Calculated properties

## SnCoGe [F-43m, cubic], substitutional lead on the germanium site, 1 of 8 replaced
DFT-r2SCAN results
density of states within about 0.4 eV of the Fermi energy: 0.574 states/eV per atom

## 6H-BaFeO3 [P63/mmc], Rh substituting for Fe (site 1 of 2), 1 in 6
mBEEF results
remark: doubtful: it includes the strain energy of another functional's geometry
substitutional energy: 2.3 eV

## Mg8Bi(100) surface [I4/mmm, tetragonal], 9.7 Å thin film
DFT (LDA) results
computed electronic band gap: 0.0 eV

## Hf3TiN4Se2 [Cm, monoclinic]
DFT-HSE06 results
hole conductivity effective mass (directional harmonic mean): 0.470 m₀

## MgIn2Po4(101) surface [I-42m, tetragonal], 5.7 Å thin film
DFT-HSE06 results
γ_surf: 0.2 J m⁻²

## ThCr2Si2-type LaCo2P2 [I4/mmm]
DFT-PBEsol results
cell length a: 3.727 Å
lattice parameter c: 11.07 Å
measured: a = 3.815, c = 11.04 Å

## Ba2PdAg3Ga4 [P-4m2, tetragonal]
DFT-r2SCAN results
density of states within about 0.4 eV of the Fermi energy: 0.537 states/eV per atom

## Ca4PdAu2Ag(11-20) surface [R-3m, rhombohedral], 10.1 Å thin film
DFT-PBEsol results
γ_surf: 0.7 J m⁻²

## K3LaBr6(11-20) surface [R-3, rhombohedral], 12.4 Å thin film
DFT-HSE06 results
computed electronic band gap: 4.8 eV

## Zn7S4Te3 [R3m, rhombohedral]
HISS results
computed largest spacing between adjacent energy levels near the Fermi level: 1.499 eV
computed E_gap (HOMO-LUMO): 1.499 eV

## Hf4IrZn3 [Pmmm, orthorhombic]
r2SCAN+SOC results
density of states within about 0.4 eV of the Fermi energy: 0.498 states/eV per atom

## Na2GeS3 [P21/c], Ga substituting for Ge, 25% Ga
TASK results
cell spin magnetic moment: 0.940 μ_B
max. atomic spin moment ms: 0.241 μ_B